{"compound": "GeSSe", "space_group": "P3m1", "system": "freestanding sheet, 2 layers", "method": "r²SCAN+D3(BJ)", "remark": "doubtful", "conduction band minimum below the vacuum level [eV]": 5.5}
{"compound": "Ti2Hf4C3N3", "space_group": "C2/m", "system": "B atom occupying a C lattice site (next to 2 Hf and 4 Ti), 16.7% B", "method": "PBEsol", "a-axis lattice constant [Å]": 10.51, "lattice parameter b [Å]": 3.170, "unit cell dimension c [Å]": 8.968, "⟨d⟩ from the doped site to its 6 NNs [Å]": 2.231, "ΔV/V (per-atom volumes) [%]": 0.852}
{"compound": "Sn3GeSi2N8", "space_group": "Pm", "system": "C atom occupying a N lattice site (site 2 of 8), 6.25% C", "method": "PBE+D3(BJ)", "total spin magnetic moment of the cell [μB]": 1, "maximum atom-resolved spin moment [μB]": 0.368}
{"compound": "InBiBr6", "system": "neutral Bi antisite on the In site in a sheet, under +2.4% of biaxial strain in its plane, 32-atom cell", "method": "HSE06", "valence band maximum below the vacuum level [eV]": 7.8}
{"compound": "barium manganate(V)", "space_group": "R-3m", "system": "Cr atom occupying a Mn lattice site, 1 in 4", "method": "PBEsol", "a-axis lattice constant [Å]": 5.663, "unit cell dimension c [Å]": 21.25, "⟨d⟩ from the doped site to its 4 NNs [Å]": 1.698, "ΔV/V (per-atom volumes) [%]": 0.177}
{"compound": "Zn2HgSe3 (100) surface", "space_group": "Imm2", "system": "6.1 Å film", "method": "PBEsol", "specific surface energy [J m-2]": 0.4}
{"compound": "Pt2Si", "space_group": "I4/mmm", "system": "(100) surface, 9.8 Å film", "method": "PBEsol", "nearest-neighbor distance averaged over all atoms [Å]": 2.437, "film thickness (nucleus to nucleus) [Å]": 7.991, "shortest interatomic distance [Å]": 2.405}
{"compound": "AlInCu2Se4 (11-20) surface", "space_group": "P-3m1", "system": "3.9 Å film", "method": "PBE", "calculated band gap E_g [eV]": 1.9}
{"compound": "GeBiSbTe4", "space_group": "C2/m", "system": "neutral Te-on-Ge antisite (site 1 of 2), 42-atom cell, from the pure elements", "method": "MACE-MPA-0 (machine-learned potential)", "remark": "doubtful: it includes the strain energy of another functional's geometry", "formation energy [eV]": 0.6}
{"compound": "Bi2O2Se", "space_group": "I4/mmm", "system": "(101) surface, 11.1 Å film", "method": "PBEsol", "conduction band minimum below the vacuum level [eV]": 3.3}
{"compound": "ZrHfBe10", "space_group": "P6/mmm", "method": "PBEsol", "density of states within about 0.4 eV of the Fermi energy [states/eV per atom]": 0.240}
{"compound": "B20 AlPt", "system": "neutral Pt vacancy, 32-atom cell, Al-rich", "method": "SCAN", "remark": "doubtful: it includes the strain energy of another functional's geometry", "formation energy [eV]": -0.1}
{"compound": "LaPd2As2", "space_group": "I4/mmm", "system": "(100) surface, 6.4 Å film", "method": "LDA", "nearest-neighbor distance averaged over all atoms [Å]": 2.582, "film thickness (nucleus to nucleus) [Å]": 4.571, "shortest interatomic distance [Å]": 2.422}
{"compound": "Pt2GeSi", "space_group": "P21/m", "method": "PET-OMat-S (machine-learned potential)", "remark": "without LO-TO splitting", "ω_max(Γ) [1/cm]": 375}
{"compound": "Ti3CN2 (010) surface", "space_group": "Cmmm", "system": "12.7 Å film", "method": "rev-vdW-DF2", "vacuum work function [eV]": 3.7}
{"compound": "Zn3SSe2 (11-20) surface", "space_group": "P3m1", "system": "6.0 Å film", "method": "PBE+D4", "remark": "doubtful: it includes the strain energy of another functional's geometry", "specific surface energy [J m-2]": 0.6}
{"compound": "Hf2ScC3", "space_group": "P-3m1", "system": "neutral Hf vacancy, 24-atom cell", "method": "PBEsol", "density of states within about 0.4 eV of the Fermi energy [states/eV per atom]": 0.458}
{"compound": "germanium phosphide", "system": "As atom occupying a Ge lattice site (site 3 of 3) in a sheet, 1 in 18", "method": "HSE06+D3(BJ)", "conduction band minimum below the vacuum level [eV]": 3.8}
{"compound": "VTaSnS6", "space_group": "P312", "system": "freestanding sheet, 2 layers", "method": "r2SCAN", "density of states within about 0.2 eV of the Fermi energy [states/eV per atom]": 0.528, "spin polarization ratio near the Fermi energy [%]": 65.08, "maximum atom-resolved spin moment [μB]": 1.669}
{"compound": "brizziite (sodium antimonate)", "method": "r2SCAN", "a-axis lattice constant [Å]": 5.311, "unit cell dimension c [Å]": 15.85, "density [g/cm³]": 4.960, "nearest-neighbor distance averaged over all atoms [Å]": 2.050, "average distance from Na to its 6 nearest neighbors [Å]": 2.417, "measured": "a = 5.33, c = 15.98 Å (E2_2 (ilmenite type)), density 4.82 g/cm³ (brizziite, specific gravity)"}
{"compound": "NaCl-type calcium selenide (110) surface", "system": "10.4 Å film", "method": "PBE0@PBE", "calculated minimum direct band gap [eV]": 3.519, "measured": "bulk CaSe (Fm-3m): smallest direct gap 4.9 eV"}
{"compound": "BaSi2", "system": "(11-20) film, about 10 Å thick, with Sr for the outermost Ba", "method": "PBE", "vacuum work function [eV]": 3.7}
{"compound": "Pt2LaSi2", "space_group": "I4/mmm", "method": "r2SCAN", "density of states within about 0.4 eV of the Fermi energy [states/eV per atom]": 0.556}
{"compound": "GeIn2Te4", "space_group": "R-3m", "system": "freestanding sheet, 1 layer", "method": "rev-vdW-DF2", "density of states within about 0.2 eV of the Fermi energy [states/eV per atom]": 0.232}